DFT results

r2SCAN run on LiAlO2 in Pna21 finished: volume = 10.1 Å³ per atom [measured: LiAlO2 (P41212): volume 10.43 Å³/atom (345 K, diffraction)]
r2SCAN run on Ti5SnSb2 in I4/mcm (remark: the magnetic order is undecided) finished: net magnetic moment = 0.07 μB per atom
r2SCAN run on SrCu2Cd2 in C2/m finished: net magnetic moment = 0.00 μB per atom
r²SCAN+rVV10 run on thallium gallium ditelluride (TlGaTe2) in I4/mcm finished: volume = 30.6 Å³ per atom [measured: volume 30.48 Å³/atom (diffraction)]